DFT results

Compound & Symmetry & Case & Functional & Remark & Cell volume per atom [Å³ per atom] & experimental value \\
\hline
KAg$_2$AsO$_4$ & I$\bar{4}$2m & uniaxial strain ε = +1.5% along [110] & PBE & - & 16.2 & unstrained KAg2AsO4 (I-42m): volume = 15.42 Å³/atom (293 K, diffraction) \\
In$_2$GaAlS$_6$ & Cm & - & MACE-MPA-0 (machine-learned potential) & - & 21.7 & - \\
Sr$_2$In$_2$AlPb & P3m1 & - & PBE & - & 30.8 & - \\
Hg$_2$ZnTe$_3$ & Imm2 & uniaxial strain ε = +2% along [010] & LDA & - & 31.8 & - \\
CoAuCu$_2$Sn$_4$ & P3m1 & pressure: 1.5 GPa & CHGNet 0.3.0 (machine-learned potential) & - & 19.2 & - \\
AuBe & R$\bar{3}$m & - & LDA & - & 12.8 & AuBe (P213): volume = 12.71 Å³/atom (diffraction) \\
FeCoPdNi & Pmmm & - & PBEsol & - & 11.8 & - \\
RbKLa$_2$S$_4$ & C2/m & - & PET-OMat-S+D3(BJ) (machine-learned potential) & - & 29.1 & - \\
InScO$_3$ & C2/m & - & PBEsol & - & 12.6 & - \\
W2MoCrN4 & Cm & - & PET-OMat-S (machine-learned potential) & - & 9.7 & - \\
Fe$_2$Co$_3$Ni$_3$ & Pmmm & ε$_{biax}$ = +4.5% in the (001) plane & MEAM (force field) & - & 11.7 & - \\
BaPbV$_2$O$_6$ & P$\bar{6}$m2 & - & PBE & - & 13.6 & - \\
ζ-Fe2N-type ditungsten carbide & - & ε$_{biax}$ = -0.8% in the (001) plane & MACE-MPA-0 (machine-learned potential) & - & 12.6 & - \\
GaTaCGe & P3m1 & pressure: 1.5 GPa & SevenNet-0 (machine-learned potential) & doubtful: it relaxed to a cell whose proportions differ from the given one's by over 8% & 16.3 & - \\
Mg5ZnO6 & C2/m & - & SevenNet-0 (machine-learned potential) & - & 9.7 & - \\
Sn3SeO6 & P-1 & +0.8% biaxial strain in the (001) plane & rev-vdW-DF2 & - & 16.5 & - \\